Formula  Space group  Case  Method  Atomic volume [Å³/atom]  experiment
cinnabar-type HgSe  -  -  PET-OMAD-S (machine-learned potential)  25.3  HgSe (F-43m): volume 28.15 Å³/atom (diffraction)
TbNi10Si2  P4/nmm  -  PBE  12.0  volume 12.06 Å³/atom (diffraction)
InGa4AsSb4  R3m  -  PBE  30.0  -
ordered Sn0.0625Si0.4375Ge0.5  Cm, monoclinic  +2.4% (100) biaxial strain  GFN1-xTB (tight binding)  24.4  -